{"compound": "wurtzite-derived Mg2N3P", "method": "QSGW with the vertex", "vertex-corrected QSGW band gap [eV]": 6.19, "Eg^dir (QSGW + vertex) [eV]": 6.93, "measured": "band gap = 5.0 eV (powder, diffuse reflectance)"}